{"compound": "Al4Ba2In3Zn", "space_group": "P-4m2, tetragonal", "method": "DFT-r2SCAN", "ε_2^inter(3 eV)": 17, "ε_2^inter(5 eV)": 4.4}
{"compound": "N3Sr3V", "space_group": "P63/m, hexagonal", "method": "DFT-r2SCAN", "electron DOS mass m_de [m0]": 4.0, "conduction-band effective DOS at 300 K [cm⁻³]": 2e+20, "energy offset of the second conduction band from the first [eV]": 0.81, "hole effective mass [m0]": 2.6, "DOS effective mass m*_DOS (holes) [m0]": 12, "N_v at 300 K [cm⁻³]": 1e+21}
{"compound": "B6OsTm2", "space_group": "Pbam, orthorhombic", "method": "DFT-r2SCAN", "remark": "metallic, and in good metals electrons carry most of the heat", "Pugh's ratio B/G": 1.08, "longitudinal wave velocity [km/s]": 6.94, "transverse sound velocity [km/s]": 4.47, "mean sound velocity v_m [km/s]": 4.91, "Debye temperature (Θ_D) [K]": 670, "κ_ph,min [W/(m K)]": 1.9}
{"compound": "Br6MgMn2", "space_group": "C2/m, monoclinic", "method": "r2SCAN+U+rVV10", "DOS effective mass m*_DOS (holes) [m0]": 4.5, "N_v at 300 K [cm⁻³]": 2.4e+20, "separation of the two highest valence bands in the VBM spin channel [eV]": 0.03}
{"compound": "Al2BaO8Ti2", "space_group": "P-3, trigonal", "method": "DFT-r2SCAN", "E above hull [meV per atom]": 60, "atomization energy per atom [eV atom⁻¹]": 6.48, "D_calc [g/cm³]": 3.24}
{"compound": "Rh5Ga4Sn", "space_group": "P4/mmm", "method": "DFT-r2SCAN", "R at λ = 450 nm [%]": 47, "R at λ = 550 nm [%]": 48, "R at λ = 633 nm [%]": 45, "R at λ = 650 nm [%]": 46}
{"compound": "K3MnS6Sc2", "space_group": "C2/m, monoclinic", "method": "DFT-HSE06", "calculated lowest direct bandgap [eV]": 1.43}
{"compound": "Cs2F5OTlV", "space_group": "I4mm, tetragonal", "method": "DFT-HSE06", "calculated lowest direct bandgap [eV]": 4.18, "calculated electronic band gap E_g with SOC included [eV]": 4.16}
{"compound": "Ag2BaSSe3Si", "space_group": "P1, triclinic", "method": "r2SCAN+rVV10", "bulk elastic modulus [GPa]": 44}
{"compound": "C9H14CdN3NaO10", "space_group": "P-1", "method": "r2SCAN+rVV10", "average volume of sodium atoms by Bader partitioning [Å³]": 8.9, "average volume of cadmium atoms by Bader partitioning [Å³]": 16.4, "average volume of carbon atoms by Bader partitioning [Å³]": 5.9, "average volume of oxygen atoms by Bader partitioning [Å³]": 17.2, "average volume of nitrogen atoms by Bader partitioning [Å³]": 11.1, "average volume of hydrogen atoms by Bader partitioning [Å³]": 4.1}
{"compound": "Cl8Hg2InRb", "space_group": "P-1, triclinic", "method": "r2SCAN+rVV10", "nearest-neighbour Hg–Cl distance [Å]": 2.36, "nearest-neighbour In–Cl distance [Å]": 2.44, "nearest-neighbour Rb–Cl distance [Å]": 3.18}
{"compound": "Ni4Pt5", "space_group": "I4/mmm", "method": "DFT-r2SCAN", "absorption cross section per particle volume (C_abs/V) for a small sphere immersed in water, 400 to 700 nm [μm²/μm³]": 13, "absorption cross section per particle volume (C_abs/V) for a small sphere immersed in water, 700 to 1350 nm [μm²/μm³]": 3.0}
{"compound": "GaMn2V", "space_group": "P4/mmm, tetragonal", "measured": "GaMn2V (Fm-3m): saturation moment per atom 0.45 μB (polycrystal, 5 K, SQUID VSM magnetisation)", "method": "DFT-r2SCAN", "saturation magnetization [T]": 0.84, "spin polarization at the Fermi level [%]": 66}
{"compound": "CrMg2O4", "space_group": "C2/c, monoclinic", "method": "r2SCAN+U", "Pugh's ratio B/G": 2.14, "longitudinal wave velocity [km/s]": 8.41, "transverse sound velocity [km/s]": 4.52, "mean sound velocity v_m [km/s]": 5.04, "Debye temperature (Θ_D) [K]": 689, "κ_ph,min [W/(m K)]": 2.0}
{"compound": "Ac3NSn", "space_group": "Pm-3m, cubic", "method": "r2SCAN+rVV10", "DOS(E_F) [per eV per atom]": 0.57}
{"compound": "AlFe8Ti3", "space_group": "R3m, rhombohedral", "method": "DFT-r2SCAN", "V_zz at the Al nucleus [×10²¹ V/m²]": 0.09, "aluminum electric field gradient (EFG) asymmetry parameter": 0.00, "absolute value of eQV_zz/h at the aluminum nucleus [MHz]": 0.303, "highest Al NQR frequency [MHz]": 0.091}